DFT results

crystal  symmetry  case  functional  remark  result  observed
wurtzite gallium(III) nitride  P63mc  -  DFT (PBEsol)  -  static dielectric constant 10.4  static permittivity = 8.9 (300 K)
YNbSe2Te2  P-6m2  -  r²SCAN+SOC  doubtful: it includes the strain energy of another functional's geometry  formation energy per atom -0.91 eV/atom  -
TiPt2CoSi4  Pm  -  LAK  -  volume 14.7 Å3/atom  -
In2Al2P3As  R3m  -2.4% biaxial strain in the (0001) plane  SevenNet-0 (machine-learned potential)  -  ΔE vs. the undeformed cell 10.88 meV/atom; mean in-plane stress σ∥ (positive = tensile) -3.060 GPa  -
MoReS2Se2  P-6m2  (0001) biaxial strain, ε = -1.6%  PBE+D3(BJ)  -  calculated band gap 0.00 eV  -
LaZn2SnAs  P4/nmm  -  PET-OMat-S (machine-learned potential)  -  volume 22.7 Å3/atom  -
ZnNb2Se6  P42/mnm  6 GPa  DFT (PBE)  -  unit cell dimension a 6.050 angstrom; length of lattice vector c 10.92 angstrom; crystal density 6.027 g/cm3; mean nearest-neighbour distance 2.500 angstrom; minimum distance from Zn to its nearest neighbors 2.449 angstrom; maximum first-shell Zn–neighbour separation r_max 2.571 angstrom  -
lithium iron(III) pyrophosphate  P21  (001) biaxial strain, ε = -3%  DFT (PBEsol)  -  volume 11.3 Å3/atom  unstrained LiFeP2O7 (P21): volume = 11.60 Å³/atom (diffraction)
Mn3CoNi4  Cmmm  +1.6% biaxial strain in the (001) plane  MEAM (force field)  doubtful: it relaxed to a cell whose proportions differ from the given one's by over 8%  volume 11.7 Å3/atom  -
Li4NbCu3O8  C2/m  -  HSEsol  -  net magnetization 0.25 Bohr magnetons per atom  -
ordered GeSSe0.5Te0.5  P3m1  -  PBE+D3(BJ)  -  volume 21.8 Å3/atom  -
Ba2MnCdO4  P4/mmm  (001)-plane biaxial strain: +2.4%, cell clamped out of plane  DFT (PBEsol)  -  net magnetization 0.00 Bohr magnetons per atom  -